DFT results

crystal	space group	case	experiment	functional	remark	result
Ge3Bi2Te6	R3m	+0.75% axial strain in the [11-20] direction	-	r2SCAN+rVV10	-	average transverse strain -0.251 %
Ta3W2Al6	Cmmm	-	-	r²SCAN	-	cell length a 4.435 Å; cell length b 28.42 Å; cell parameter along the c axis 2.768 Å; volumetric mass density 10.21 g/cm^3; average nearest-neighbor distance ⟨dNN⟩ 2.631 Å
ZrIn3	I4/mmm	-	-	HSE	-	D(E) averaged from about 0.2 eV below to about 0.2 eV above EF 0.286 states/eV per atom; average electron speed at the Fermi level 7.963 10⁵ m/s
TiCo7	Fm-3m	-	-	SevenNet-0 (machine-learned potential)	-	Hill shear modulus 63.67 GPa; Hill-averaged Young's modulus 169.2 GPa; elastic modulus C11 211.2 GPa; elastic modulus C12 141.7 GPa; elastic modulus C44 95.42 GPa; Poisson's ratio (Hill) 0.329
SrGaF5	Immm	-	-	PET-MAD-S 1.6 (machine-learned potential)	-	volume per atom 15.8 Å3/atom
Cr4Sn	I4/m	-	-	PET-OMat-S (machine-learned potential)	without LO-TO splitting	highest Γ-point phonon frequency 295 cm⁻¹
SrHfS3	I4/mcm	-	-	GGA-PBEsol	doubtful	one-third of the trace of the high-frequency dielectric tensor 9.296; polarization-averaged long-wavelength refractive index 3.049
Zn2AlNSe2	Cmc21	-	-	GGA-PBEsol	-	electron effective mass m* 0.15 mₑ
HfTa2N	P4/nmm	-	-	HSE12s+SOC	-	volume per atom 15.1 Å3/atom
Pt8Cu	I4/mmm	using the Rh8Cu cell parameters	-	MS-B86bl	-	D(E) averaged from about 0.2 eV below to about 0.2 eV above EF 1.042 states/eV per atom
Hf2Nb3MoN6	Amm2	-3% biaxial strain in the (001) plane	-	MACE-MPA-0 (machine-learned potential)	-	volume per atom 10.6 Å3/atom
Sn3Te4	R-3m	-0.75% (0001) biaxial strain	-	r2SCAN+rVV10	-	cell length a 4.166 Å; cell parameter along the c axis 45.63 Å; volumetric mass density 6.295 g/cm^3; average nearest-neighbor distance ⟨dNN⟩ 2.930 Å; d_min(Te–first shell) 2.903 Å; largest Te–ligand distance in the first coordination shell 2.965 Å
SnGaCl5	Immm	-	-	HSE	-	theoretical bandgap 2.17 eV
Sr3Ga	P4/mmm	-	-	LDA	-	D(E) averaged from about 0.2 eV below to about 0.2 eV above EF 0.880 states/eV per atom; Hill shear modulus 12.57 GPa; Hill-averaged Young's modulus 32.16 GPa; elastic modulus C11 44.53 GPa; elastic modulus C12 13.25 GPa; elastic modulus C13 19.57 GPa
SrFeSn2Ge	I4mm	-	-	PBEsol+SOC	-	D(E) averaged from about 0.2 eV below to about 0.2 eV above EF 0.773 states/eV per atom; maximum atom-resolved spin moment 1.436 μB; largest absolute orbital contribution to an atom's magnetic moment 0.075 μB
Sr3Cu2Zn2As4	P-3m1	-1.2% (0001) biaxial strain	-	r²SCAN	-	cell length a 4.189 Å; cell parameter along the c axis 15.94 Å; volumetric mass density 5.624 g/cm^3; average nearest-neighbor distance ⟨dNN⟩ 2.661 Å; d_min(Zn–first shell) 2.524 Å; largest Zn–ligand distance in the first coordination shell 2.599 Å
InScBi	P4/nmm	-	-	r²SCAN	-	volumetric mass density 7.598 g/cm^3; cell length a 4.772 Å; cell parameter along the c axis 7.078 Å; mean distance between the indium site and the 9 closest atoms 3.224 Å
Te2O2SeS	Pm	-	-	rev-vdW-DF2	doubtful: it relaxed to a cell whose proportions differ from the given one's by over 8%	theoretical direct gap Eg,dir 1.338 eV
Sc2WMo	P4mm	-	-	SCAN	-	theoretical bandgap 0.00 eV
C28H16S2	P21/c	at 3 GPa	-	r2SCAN+D3(BJ)	-	minimum optical phonon frequency ω_min at the Γ point (imaginary modes negative) 29.16 cm⁻¹
AgTaO3	C2/m	-	-	r²SCAN	-	hole eff. mass (directional harmonic avg.) 1.374 mₑ
Sc3PtCu2	P4/mmm	-	-	GGA-PBEsol	without LO-TO splitting	highest Γ-point phonon frequency 267 cm⁻¹
Cd3BeS2Te2	Pm	+0.75% (001) biaxial strain	-	PET-OMat-S (machine-learned potential)	-	volume per atom 27.8 Å3/atom
Al5P4Sb	R3m	-	-	PET-OMat-S (machine-learned potential)	-	volume per atom 22.5 Å3/atom
rosiaite-type NiSb2O6	P-31m	at 6 GPa	NiSb2O6 (tetragonal trirutile, P42/mnm): band gap 3.2 eV (powder, nanostructure, UV-vis absorption)	optB88-vdW	-	theoretical bandgap 1.15 eV
Co2BiSbO6	R-3	spins ferromagnetic	-	MS0	-	D(E) averaged from about 0.2 eV below to about 0.2 eV above EF 0.730 states/eV per atom; spin polarization near the Fermi level -100 %; maximum atom-resolved spin moment 2.667 μB
HfTi7N8O4	Imm2	-	-	GGA-PBEsol	-	minimum optical phonon frequency ω_min at the Γ point (imaginary modes negative) 99.83 cm⁻¹
Fe2Pt5Zn	I4/mmm	-	-	optPBE-vdW	-	D(E) averaged from about 0.2 eV below to about 0.2 eV above EF 0.794 states/eV per atom; spin polarization near the Fermi level 3.89 %; maximum atom-resolved spin moment 2.829 μB
C2ClNO	P-1	at 0.5 GPa	-	N12-SX	doubtful	hole eff. mass (directional harmonic avg.) 5.207 mₑ
Sc3RhGaAl2SnGe	Ima2	-	-	PET-OMat-S (machine-learned potential)	-	ΔEf -0.75 eV/atom
VPd7	I4/mmm	ε_biax = +3% in the (110) plane, all other strains zero	-	GGA-PBEsol	-	strain energy 35.14 meV/atom; direction-averaged in-plane stress σip (positive for tension) 12.14 GPa
TaW2Mo3	I4/mmm	-	-	PET-MAD-S 1.6 (machine-learned potential)	-	ΔEf -0.09 eV/atom